## LBO (lithium triborate) [Pna2_1, No. 33], structure from r2SCAN relaxation
HISS results
theoretical least direct gap: 9.36 eV
lab value: optical gap = 8.0 eV (single crystal, absorption edge at 155 nm)

## chalcopyrite ZnGeP2 [I-42d]
r2SCANh results
volume: 19.8 Å³ per atom
lab value: volume = 20.05 Å³/atom (diffraction)

## EuGeS4Zn [Fddd, No. 70]
HSEsol results
lattice constant a: 12.086 Å
lattice constant b: 20.430 Å
lattice constant c: 20.372 Å
lab value: a = 12.234, b = 20.398, c = 20.682 Å (296 K, diffraction, on the paper's own axes)

## PrAlO3 [R-3c]
optB86b-vdW results
lattice constant a: 5.365 Å
lattice constant c: 12.998 Å
lab value: a = 5.35, c = 13.047 Å (diffraction)

## B2 LaMg [Pm-3m, No. 221]
rVV10 results
volume: 31.1 Å³ per atom
lab value: volume = 31.29 Å³/atom (diffraction)

## CuAl2-type dimanganese boride
r2SCAN0 results
volume: 11.9 Å³ per atom
lab value: volume = 9.29 Å³/atom (diffraction)

## CuRbS3Zr [Cmcm, No. 63]
LAK results
lattice constant a: 3.816 Å
lattice constant b: 14.694 Å
lattice constant c: 9.942 Å
lab value: a = 3.76 Å (single crystal, 293 K, single-crystal X-ray diffraction, on the paper's own axes)

## orthorhombic ruthenium sesquisilicide
r2SCAN+D4 results
theoretical band gap: 0.66 eV
lab value: band gap = 0.7 eV (low-temperature, thermal gap, approximate)

## 3C-SiC [F-43m]
LDA results
static dielectric constant: 10.3
lab value: static permittivity = 10 (3C)

## body-centered orthorhombic beryllium hydride
r2SCAN+D4 results
elastic constant C33: 96.7 GPa
elastic constant C44: 33.9 GPa
elastic constant C66: 26.1 GPa

## B2 HfRu
BLYP results
lattice constant a: 3.287 Å
lab value: a = 3.225 Å (diffraction)

## pyrochlore yttrium dititanate [Fd-3m, No. 227], structure from r2SCAN relaxation
DD-r2SCANH with spin-orbit coupling results
theoretical band gap: 4.96 eV